Mg2OsH6 (Fm-3m) was studied in GGA-PBEsol, where its lattice constant a equals 6.613 angstrom, its ρ equals 5.625 g cm⁻³, its mean nearest-neighbour (NN) spacing equals 1.838 angstrom, its d_min(Mg–first shell) equals 2.338 angstrom and its longest Mg bond length in the first coordination shell equals 2.338 angstrom. Measurements on it find a = 6.683 Å (K2PtCl6 type, powder, X-ray and neutron diffraction).
Lu5Ni19B6 (P6/mmm) was studied in GGA-PBE, where its lattice constant a equals 4.912 angstrom and its unit cell dimension c equals 16.96 angstrom. When it is measured, a = 4.943 Å (298 K).
Within PBE+D3(BJ), AsPN2Cl4 (Cm) is found to have a lattice constant a of 6.662 angstrom, a lattice parameter b of 11.50 angstrom, a unit cell dimension c of 4.975 angstrom, a ρ of 2.401 g cm⁻³, a mean nearest-neighbour (NN) spacing of 1.867 angstrom and a conventional unit-cell parameter β of 90.37 deg.
Within GGA-PBE, MnFePtCo5 (Pmmm) (-1% uniaxial strain along [010]) is found to have a lattice constant a of 3.640 angstrom, a lattice parameter b of 5.074 angstrom, a unit cell dimension c of 5.154 angstrom, a ρ of 10.48 g cm⁻³, a mean nearest-neighbour (NN) spacing of 2.483 angstrom and a d_min(Pt–first shell) of 2.537 angstrom.
Ba3HfTi2O9 (Pmm2) (+0.8% uniaxial strain along [010]) was studied in r2SCAN meta-GGA, where its lattice constant a equals 4.053 angstrom, its lattice parameter b equals 12.17 angstrom, its unit cell dimension c equals 4.120 angstrom, its ρ equals 6.783 g cm⁻³, its mean nearest-neighbour (NN) spacing equals 2.127 angstrom and its d_min(O–first shell) equals 1.836 angstrom.
Within GGA-PBEsol, TaNbCN (Pm) (+1% biaxial strain in the (001) plane) is found to have a lattice constant a of 5.202 angstrom, a lattice parameter b of 2.881 angstrom, a unit cell dimension c of 5.933 angstrom, a ρ of 11.20 g cm⁻³, a mean nearest-neighbour (NN) spacing of 2.234 angstrom and a d_min(Nb–first shell) of 2.237 angstrom.
Ge2SbGaTe5 (P3m1) (-1.6% biaxial strain in the (0001) plane) was studied in rev-vdW-DF2, where its lattice constant a equals 4.127 angstrom, its unit cell dimension c equals 17.06 angstrom, its ρ equals 6.430 g cm⁻³, its mean nearest-neighbour (NN) spacing equals 2.911 angstrom, its d_min(Ge–first shell) equals 2.912 angstrom and its longest Ge bond length in the first coordination shell equals 2.996 angstrom.
LiZnPS4 (I-4) was studied in GGA-PBEsol, where its lattice constant a equals 5.723 angstrom, its unit cell dimension c equals 8.891 angstrom, its ρ equals 2.640 g cm⁻³, its mean nearest-neighbour (NN) spacing equals 2.143 angstrom, its d_min(P–first shell) equals 2.053 angstrom and its longest P bond length in the first coordination shell equals 2.053 angstrom. As measured, LiZnPS4 (I-4) has a = 5.738, c = 8.914 Å (diffraction).
CsYO2 (P6_3/mmc) (at 6 GPa) was studied in GGA-PBEsol, where its lattice constant a equals 3.441 angstrom, its unit cell dimension c equals 13.16 angstrom, its ρ equals 6.248 g cm⁻³, its mean nearest-neighbour (NN) spacing equals 2.444 angstrom, its d_min(Cs–first shell) equals 2.947 angstrom and its longest Cs bond length in the first coordination shell equals 2.947 angstrom.
Ni3Fe (R-3m) (+1% biaxial strain in the (0001) plane) was studied in GGA-PBEsol, where its lattice constant a equals 2.485 angstrom, its unit cell dimension c equals 24.05 angstrom, its ρ equals 8.980 g cm⁻³, its mean nearest-neighbour (NN) spacing equals 2.464 angstrom, its d_min(Fe–first shell) equals 2.463 angstrom and its longest Fe bond length in the first coordination shell equals 2.485 angstrom.
MnFe2Pt4Ni5 (Pmm2) (+3% uniaxial strain along [100]) was studied in GGA-PBEsol, where its lattice constant a equals 3.773 angstrom, its lattice parameter b equals 3.646 angstrom, its unit cell dimension c equals 10.94 angstrom, its ρ equals 13.69 g cm⁻³, its mean nearest-neighbour (NN) spacing equals 2.528 angstrom and its d_min(Ni–first shell) equals 2.414 angstrom.
Within GGA-PBEsol, AgYO2 (P6_3/mmc) (-0.5% biaxial strain in the (11-20) plane) is found to have a lattice constant a of 3.479 angstrom, a unit cell dimension c of 12.19 angstrom, a ρ of 5.921 g cm⁻³, a mean nearest-neighbour (NN) spacing of 2.082 angstrom, a d_min(Y–first shell) of 2.254 angstrom and a longest Y bond length in the first coordination shell of 2.260 angstrom.
BaBi2Co2O7 (C2) was studied in PBE+U, where its lattice constant a equals 10.18 angstrom, its lattice parameter b equals 5.425 angstrom, its unit cell dimension c equals 8.541 angstrom and its conventional unit-cell parameter β equals 113.8 deg.
ScVSi2 (Pmn2_1) (-1% biaxial strain in the (001) plane) was studied in GGA-PBE, where its lattice constant a equals 3.584 angstrom, its lattice parameter b equals 6.687 angstrom, its unit cell dimension c equals 5.084 angstrom, its ρ equals 4.145 g cm⁻³, its mean nearest-neighbour (NN) spacing equals 2.478 angstrom and its d_min(Si–first shell) equals 2.390 angstrom.
Li2Zr2MnF14 (C2/m) was studied in PBE+U, where its lattice constant a equals 8.765 angstrom, its lattice parameter b equals 6.887 angstrom, its unit cell dimension c equals 8.707 angstrom and its conventional unit-cell parameter β equals 91.60 deg.
Within r2SCAN meta-GGA, GeSi7 (P3m1) is found to have a lattice constant a of 3.847 angstrom, a unit cell dimension c of 12.73 angstrom, a ρ of 2.740 g cm⁻³ and a mean nearest-neighbour (NN) spacing of 2.361 angstrom.
Fe3PdNi2 (C2/m) (-2% biaxial strain in the (001) plane) was studied in GGA-PBEsol, where its lattice constant a equals 10.50 angstrom, its lattice parameter b equals 2.535 angstrom, its unit cell dimension c equals 5.306 angstrom, its ρ equals 9.489 g cm⁻³, its mean nearest-neighbour (NN) spacing equals 2.435 angstrom and its d_min(Pd–first shell) equals 2.535 angstrom.
WMoP2Br2 (P-6m2) (at 2 GPa) was studied in PBE+D3(BJ), where its lattice constant a equals 3.171 angstrom, its unit cell dimension c equals 12.05 angstrom, its ρ equals 7.934 g cm⁻³, its mean nearest-neighbour (NN) spacing equals 2.530 angstrom, its d_min(Br–first shell) equals 2.620 angstrom and its longest Br bond length in the first coordination shell equals 2.620 angstrom.
Within PBE+D3(BJ), GaB5N4P2 (Amm2) (at 2 GPa) is found to have a lattice constant a of 6.383 angstrom, a lattice parameter b of 2.815 angstrom, a unit cell dimension c of 15.13 angstrom, a ρ of 2.954 g cm⁻³, a mean nearest-neighbour (NN) spacing of 1.557 angstrom and a d_min(N–first shell) of 1.381 angstrom.
Within GGA-PBE, VWN2 (Imm2) (+1.6% uniaxial strain along [001]) is found to have a lattice constant a of 2.820 angstrom, a lattice parameter b of 5.508 angstrom, a unit cell dimension c of 4.958 angstrom, a ρ of 11.33 g cm⁻³, a mean nearest-neighbour (NN) spacing of 2.135 angstrom and a d_min(V–first shell) of 2.139 angstrom.
Within GGA-PBE, Ag2CuSn (P3m1) is found to have a lattice constant a of 3.079 angstrom, a unit cell dimension c of 9.092 angstrom, a ρ of 8.855 g cm⁻³ and a mean nearest-neighbour (NN) spacing of 2.789 angstrom.
ScGe2SbTe5 (P3m1) was studied in rev-vdW-DF2, where its lattice constant a equals 4.216 angstrom, its unit cell dimension c equals 17.03 angstrom, its ρ equals 6.018 g cm⁻³ and its mean nearest-neighbour (NN) spacing equals 2.930 angstrom.
2H-CuAlO2 (-1% biaxial strain in the (0001) plane) was studied in GGA-PBEsol, where its lattice constant a equals 2.821 angstrom, its unit cell dimension c equals 11.32 angstrom, its ρ equals 5.214 g cm⁻³, its mean nearest-neighbour (NN) spacing equals 1.867 angstrom, its d_min(Cu–first shell) equals 1.856 angstrom and its longest Cu bond length in the first coordination shell equals 1.856 angstrom. Experimentally, unstrained CuAlO2 (delafossite, 2H, P63/mmc) has a = 2.863, c = 11.314 Å. Experimentally, unstrained CuAlO2 (rhombohedral, R-3m) has a density of 5.104 g/cm³ (X-ray).
Within r2SCAN meta-GGA, Hf5ZrN6 (P-6m2) is found to have a lattice constant a of 3.142 angstrom, a unit cell dimension c of 16.28 angstrom, a ρ of 12.73 g cm⁻³, a mean nearest-neighbour (NN) spacing of 2.260 angstrom, a d_min(N–first shell) of 2.251 angstrom and a longest N bond length in the first coordination shell of 2.290 angstrom.